Calculations on CsI3 (space group I4/mmm) with PET-OMAD-S (machine-learned potential) (remark: doubtful: it includes the strain energy of another functional's geometry) yield a formation energy per atom of -0.77 eV per atom. When CsI3 (Pnma) is measured, the formation enthalpy is -361.9 kJ/mol (298.15 K, National Bureau of Standards evaluation of measurements).